Simulation summary

| Formula | Space group | System | Method | Volume [Å³/atom] | observed |
|---|---|---|---|---|---|
| tetrafluorogermane | I4̄3m | at 1 GPa | DFT (LDA) | 12.9 | GeF4 (I-43m) at ambient pressure: volume = 16.50 Å³/atom (diffraction) |
| silicon(IV) oxide | R32 | at 20 GPa | DFT-HSE06 | 12.0 | SiO2 (P3221) at ambient pressure: volume = 12.56 Å³/atom (diffraction) |